DFT results

paratellurite (TeO₂), +3% biaxial (001) strain at constant perpendicular cell length by DD-RSH-CAM => calculated smallest direct gap 4.758 eV, median energy of the optical transitions 8.101 eV; vs observed: unstrained TeO2 (alpha-TeO2 (paratellurite), P41212): smallest direct gap 3.79 eV (powder, diffuse reflectance spectroscopy)
Al₄B₃Sb₇ (Imm2) by HSE06 => calculated smallest direct gap 0.901 eV
Cu₂SrO₂ (I4₁/amd) by AM05 => calculated smallest direct gap 1.779 eV; vs observed: band gap 3.3 eV
AlYCl₆ (C2), biaxial ε_∥ = +1%, (001) plane by HSE06+D3 => calculated smallest direct gap 5.960 eV, energy relative to the unstrained cell 0.820 meV/atom, mean in-plane stress, positive in tension 0.617 GPa
TiPt2S3Se3 (R3), on the lattice of TiSn2S3Se3 by HSE06 => calculated smallest direct gap 1.686 eV
SnS₂ (R-3m), 3 GPa by HSE06+D3(BJ) => calculated smallest direct gap 2.456 eV; vs observed: SnS2 (CdI2 type, P-3m1) at ambient pressure: smallest direct gap 2.88 eV (single crystal, forbidden direct transitions, optical absorption)
C₂₆H₁₀F₂N₄S₂ (P-1), 1 GPa by HSE06+D3 => calculated smallest direct gap 0.968 eV
ordered Hf₀.₈Zr₀.₂S₂ (C2/m), [010], [001] shear strain component = +4.5% by r2SCAN+D3(BJ) => calculated smallest direct gap 1.294 eV
GeTiO₃ (Amm2) by LDA => calculated smallest direct gap 2.257 eV
TaLaN₂O (Fmmm), -1.5% [100] uniaxial strain by HSE06 => calculated smallest direct gap 1.655 eV, energy relative to the unstrained cell 3.571 meV/atom, uniaxial stress, positive in tension -5.745 GPa; vs observed: unstrained TaLaN2O (alloy, Imma): band gap 2.0 eV (optical measurement)
brannerite-type V₂ZnO₆ by B3LYP => calculated smallest direct gap 3.897 eV; vs observed: smallest direct gap 2.6 eV (powder, diffuse reflectance)
BaMgSeSO8 (R3), at 10 GPa by PBEsol+D3(BJ) => calculated smallest direct gap 4.757 eV